Simulation summary

Formula; Space group; System; Theory; Calculated bandgap energy [eV]; observed
B4 magnesium oxide; -; +4.5% [11-20]/[1-100] shear strain; GW (G₀W₀@PBEsol); 5.71; unstrained MgO (rock-salt, Fm-3m): band gap 7.8 eV (approximate)
tetragonal lanthanum dicarbide; -; -; LDA; 0.00; band gap 0 eV (a metal, no gap)
RbO4Cl; F-43m, no. 216; (001)-plane biaxial strain: +1.2%; mBJ; 8.97; -
B6N5P; R32, no. 155; -; r2SCAN; 2.20; -